Simulation summary

WPt3Zn2 (space group P4/mmm, tetragonal) | HSE06 | calculated band gap 0.00 eV
Ag2CdGeS3Se (space group Cm) | HSE06 | calculated band gap 1.42 eV
β-Ga2O3 (space group C2/m), +3% biaxial strain in the (010) plane | CAM-B3LYP | calculated band gap 6.89 eV; vs experimental value: unstrained Ga2O3 (monoclinic beta, C2/m): band gap 4.56 eV (ceramic, UV-vis absorption)
Ga2AlPSb2 (space group P3m1), -1.5% uniaxial strain along [1-100] | LDA | calculated band gap 0.00 eV